With r²SCAN+rVV10, we obtain for Sn₂SSe₃ [P3̄m1, no. 164] (in the Pt₂SSe₃ lattice) a lowest ω_opt(Γ) (< 0 if imaginary) of 66.13 cm^-1.
Calculations on CaCdSe₂ [P4/mmm, no. 123] with GGA-PBEsol yield a lowest ω_opt(Γ) (< 0 if imaginary) of 33.16 cm^-1.
Calculations on K2AuAs [Cmcm] with GGA-PBEsol yield a lowest ω_opt(Γ) (< 0 if imaginary) of 44.15 cm^-1.
With rVV10, we obtain for Ge₂S₃Te [Pmn2₁, no. 31] a lowest ω_opt(Γ) (< 0 if imaginary) of -25.21 cm^-1.
Calculations on W₅Pt [Cmmm, no. 65] with MACE-MPA-0 (machine-learned potential) yield a lowest ω_opt(Γ) (< 0 if imaginary) of 37.81 cm^-1.
Calculations on CdZn₃Se₃Te [Pmm2, no. 25] with Stillinger-Weber (force field) yield a lowest ω_opt(Γ) (< 0 if imaginary) of 62.35 cm^-1.
Calculations on 3R-WS2 [R3m] (at 1 GPa) with rev-vdW-DF2 yield a lowest ω_opt(Γ) (< 0 if imaginary) of 293.3 cm^-1, a κl,avg (300 K) of 121.2 W/(m·K), a phonon thermal conductivity perpendicular to the c-axis at room temperature of 179.4 W/(m·K), a lattice thermal conductivity parallel to c (300 K) of 4.955 W/(m·K) and an average κL at room temperature (isotopically pure) of 168.6 W/(m·K). Measurements on WS2 (P63/mmc) at ambient pressure find a thermal conductivity of 53 W/(m K) (bilayer), a thermal conductivity of 124 W/(m K) (in the basal plane, 295 K) and a thermal conductivity of 2.9 W/(m K) (along c, 295 K, frequency-domain thermoreflectance).
With HSE, we obtain for FeRhCoSi [F4̄3m, no. 216] (+2% uniaxial deformation along [001], cell otherwise fixed) a lowest ω_opt(Γ) (< 0 if imaginary) of 202.1 cm^-1.
Calculations on PtNi₂Ge₃ [P4/mmm, no. 123] with BEEF-vdW yield a lowest ω_opt(Γ) (< 0 if imaginary) of 26.36 cm^-1.
With HSE, we obtain for NiPtAl₂ [P4/mmm, no. 123] (uniaxial strain ε = -0.8% along [001]) a lowest ω_opt(Γ) (< 0 if imaginary) of 98.54 cm^-1.
Calculations on Na2InYI6 [R3] with PET-OMAD-S (machine-learned potential) yield a lowest ω_opt(Γ) (< 0 if imaginary) of 29.07 cm^-1.
Calculations on TaMo₅ [P3̄m1, no. 164] with GGA-PBEsol yield a lowest ω_opt(Γ) (< 0 if imaginary) of 169.8 cm^-1, a phonon-limited basal-plane resistivity at room temperature of 4.846 μΩ-cm, a c-axis electron-phonon resistivity at room temperature of 4.680 μΩ-cm, an electron-phonon coupling constant λ of 0.294 and an electronic mean free path ℓ at room temperature of 16.21 nm.